[r²SCAN+rVV10] tetragonal FeMnNi3Pd3 (P4mm), -1% (001) biaxial strain: DOS near EF (about ±0.2 eV) = 0.504 states/eV per atom, spin polarisation near the Fermi level = -43.30 %, maximum local spin moment = 3.938 Bohr magnetons
[PET-OMat-S (machine-learned potential)] rhombohedral Al2CoMnPt4 (R-3m), at p = 10 GPa: volume = 14 A^3/atom
[DFT (PBE)] Pb5Zn3S7Se (P3m1): harmonic average of the effective mass of holes over crystal directions = 1.700 m_0
[DFT (PBE)] triclinic copper tungstate (CuWO4) (P-1), +1.5% (010) biaxial strain: maximum local spin moment = 0.608 Bohr magnetons, energy difference ΔE with respect to the unstrained lattice = 2.149 meV atom⁻¹, average in-plane stress (tensile positive) = 2.177 GPa; vs expt.: unstrained CuWO4 (P-1): ordered moment 0.67 μB (for Cu)
[PBE+D3] wurtzite GaN (P63mc) (remark: without LO-TO splitting): highest phonon wavenumber at q = 0 (without LO–TO splitting) = 693 1/cm; vs expt.: highest zone-centre phonon 692 cm⁻¹ (300 K, inelastic x-ray scattering)
[DFT (r2SCAN)] orthorhombic AlIn3N2P2 (Ima2): volume = 19 A^3/atom
[DFT (PBEsol)] orthorhombic N2OTi2 (Cmc21), +0.5% axial strain in the [100] direction (remark: doubtful: the k-points may have missed a band edge, or a crossing of bands): CBM effective mass = 0.92 m_0
[DFT (r2SCAN)] hexagonal N2TaV (P-6m2), at p = 6 GPa: volume = 10 A^3/atom
[DFT (r2SCAN)] hexagonal CaPt5 (P6/mmm): DOS near EF (about ±0.2 eV) = 0.550 states/eV per atom
[DFT (PBEsol)] rhombohedral NiRuSi4 (R-3m), at p = 2.5 GPa: length of lattice vector a = 3.843 Å, c-axis length = 19.37 Å, mass per unit volume = 5.472 g/cm³, mean nearest-neighbor separation = 2.343 Å
[PET-MAD-S 1.6 (machine-learned potential)] tetragonal Cu2Zn (I4/mmm), +1% (001) biaxial strain: energy difference ΔE with respect to the unstrained lattice = 0.439 meV atom⁻¹, average in-plane stress (tensile positive) = 0.625 GPa
[DFT (PBEsol)] SnS2, sheet, +2% biaxial strain in its plane: calculated smallest direct gap = 1.797 eV